Crystal & Space group & experiment & Theory & Computed lowest direct bandgap [eV] \\
\hline
In3PAs2 & P3m1 & In3PAs2 (alloy, F-43m): band gap = 0.7 eV (0 K, transmission edge and photoluminescence) & DFT-r2SCAN & 0.468 \\